{"formula": "AgZnGaSe3", "sg": "Cm", "case": "+1.5% uniaxial strain along [010]", "xc": "HSE06", "theoretical band gap [eV]": 1.1}
{"formula": "Ta2MoOs", "sg": "Fm-3m", "case": "+4.5% biaxial strain in the (111) plane, other dimensions held", "xc": "BEEF-vdW", "density of states within about 0.2 eV of the Fermi energy [states/eV per atom]": 0.262, "mean magnitude of the group velocity on the Fermi surface [10⁵ m/s]": 4.477, "E(ε) − E(0) [meV/atom]": 109.6, "mean in-plane normal stress in the tension-positive convention [GPa]": 21.41}
{"formula": "RbTaP2O8", "sg": "C2/m", "case": "+0.5% uniaxial strain along [001]", "xc": "HSE06", "V/N [Å³ per atom]": 16}
{"formula": "Y4Pt3Ga", "sg": "Pmm2", "case": "under biaxial strain of +1% in the (001) plane", "xc": "r²SCAN", "unit-cell edge length a [Å]": 3.855, "unit-cell parameter b [Å]": 4.458, "unit-cell edge length c [Å]": 10.57, "crystallographic density Dx [g/cm^3]": 9.238, "mean nearest-neighbour distance [Å]": 2.867, "shortest Ga–neighbor distance in the first coordination shell [Å]": 2.759}
{"formula": "BaSrCuO2F2", "sg": "Cmcm", "xc": "r²SCAN", "Debye temperature ΘD from the average sound velocity [K]": 373.2}
{"formula": "Zn2V3MnO8", "sg": "R-3m", "xc": "MACE-MPA-0 (machine-learned potential)", "V/N [Å³ per atom]": 11}
{"formula": "Ti2NiAl3", "sg": "R-3m", "xc": "LDA", "remark": "doubtful: it includes the strain energy of another functional's geometry", "formation enthalpy [eV atom⁻¹]": -0.5}
{"formula": "wurtzite ZnTe", "xc": "HSEsol", "theoretical lowest direct band-gap energy E_dir [eV]": 2.064, "experimental value": "ZnTe (P63mc): band gap 2.3 eV (nanostructure, micro-photoluminescence of single nanowires at room temperature)"}
{"formula": "Zr2CoSi2", "sg": "C2/m", "case": "+0.75% uniaxial strain along [001]", "xc": "SevenNet-0 (machine-learned potential)", "E(ε) − E(0) [meV/atom]": 0.382, "uniaxial tensile stress (negative in compression) [GPa]": 1.001}
{"formula": "TaCoGe2", "sg": "P4/nmm", "xc": "GGA-PBEsol", "formation enthalpy [eV atom⁻¹]": -0.3}
{"formula": "HgN3", "sg": "P21/c", "xc": "PET-OMat-S+D3(BJ) (machine-learned potential)", "V/N [Å³ per atom]": 17}
{"formula": "CsLaCdCl6", "sg": "P312", "xc": "GGA-PBEsol", "formation enthalpy [eV atom⁻¹]": -1.9}
{"formula": "C12H12N2Te2", "sg": "P-1", "xc": "HSE06+D3", "theoretical band gap [eV]": 2.3}
{"formula": "In2AsSb", "sg": "Ima2", "xc": "GGA-PBEsol", "formation enthalpy [eV atom⁻¹]": -0.1}
{"formula": "ordered MgS0.5Te0.5", "sg": "Cm", "xc": "WC", "remark": "doubtful: it includes the strain energy of another functional's geometry", "ΔE relative to the I-42d configuration [meV/atom]": 39.69}
{"formula": "LaLuSe3", "sg": "Pnma", "xc": "MACE-MPA-0+D3(BJ) (machine-learned potential)", "bulk modulus [GPa]": 61}